Calculated properties

| crystal | space group | system | method | remark | result | observed |
|---|---|---|---|---|---|---|
| Mn2Fe | C2/c | (001) surface, 3.9 Å film | DFT-PBEsol | - | surface energy γ 3.04 J/m2 | - |
| C15 TaCo$_2$ | Fd$\bar{3}$m, cubic | Cr$_{Ta}$, 1 in 8 | BLYP | doubtful: it includes the strain energy of another functional's geometry | substitutional energy 0.84 eV | - |
| Rh6BSn4 | P63/mmc | - | HSEsol | - | density of states within about 0.4 eV of the Fermi energy 0.181 states/eV per atom | - |
| C1 Ga1 Hf2 | R3m, rhombohedral | - | BEEF-vdW | - | density of states within about 0.4 eV of the Fermi energy 0.336 states/eV per atom | - |
| C4 Nb1 Zr3 | Cmmm, orthorhombic | B$_{C}$ (next to 2 Nb and 4 Zr), 4.17% B | optB88-vdW | - | density of states within about 0.4 eV of the Fermi energy 0.237 states/eV per atom | - |
| Cu3 Fe1 Hf4 | Pmmm, orthorhombic | Cd$_{Cu}$ (next to 4 Cu, 2 Fe and 8 Hf), 1 in 12 | r2SCAN+SOC | doubtful: it includes the strain energy of another functional's geometry | substitutional energy 0.76 eV | - |
| defect stannite ZnGa$_2$Se$_4$ | - | neutral V$_{Ga}$, 35-atom cell | DFT-HSE06 | - | calculated maximum gap around the Fermi energy 1.141 eV; total spin magnetic moment of the cell 3 Bohr magnetons; largest on-site spin moment 0.413 Bohr magnetons | undoped ZnGa2Se4 (defective stannite, I-42m): band gap = 2.32 eV (single crystal, 298 K, optical absorption) |
| Ga2 Sr1 Te4 | Cccm, orthorhombic | - | revPBE0 | - | calculated maximum gap around the Fermi energy 1.944 eV; calculated energy separation between the highest filled and lowest empty states 1.944 eV | Ga2 Sr1 Te4 (I4/mcm): band gap = 0.93 eV (powder, 295 K, diffuse reflectance) |
| ordered Ba$_{1.5}$Sr$_{0.5}$IrO$_4$ | Amm2, orthorhombic | - | DFT-PBEsol | - | E$_{form}$ -2.03 eV/atom | - |
| Ac1 Br1 O1 | P4/nmm, tetragonal | (100)-oriented surface, 6.4 Å film | DFT-HSE06 | - | VBM depth below vacuum 5.82 eV | - |
| MnTeMoO6 | - | neutral O vacancy (site 3 of 3) in a sheet, 36-atom cell | DFT-PBEsol | doubtful | electron affinity 4.89 eV | - |
| Rh6Zn5B | Immm | (001) surface, 12.2 Å film | DFT-HSE06 | - | WF 4.58 eV | - |
| Al5 As5 In1 Sb1 | Pm, monoclinic | neutral Sb$_{i}$, 24-atom cell, from the pure elements | r2SCAN+SOC | doubtful: it includes the strain energy of another functional's geometry | energy of formation 3.82 eV | - |
| ordered Ga$_{0.75}$Al$_{0.25}$Sb | I222, orthorhombic | Mg$_{Ga}$ (site 2 of 2), 1 in 9 | AM05 | - | density of states within about 0.4 eV of the Fermi energy 0.382 states/eV per atom | - |
| Y4SiGeS2 | I-4m2 | (100) surface, 5.6 Å film | DFT-PBEsol | - | surface energy γ 0.83 J/m2 | - |
| B4 Cr1 Ta1 | P6/mmm, hexagonal | Co$_{Cr}$, 1 in 4 | DFT-PBEsol | - | a-axis lattice constant 3.050 Å; c lattice constant 6.152 Å; average distance from the dopant site to its 12 nearest neighbors 2.272 Å; volumetric strain based on volume per atom -0.138 % | - |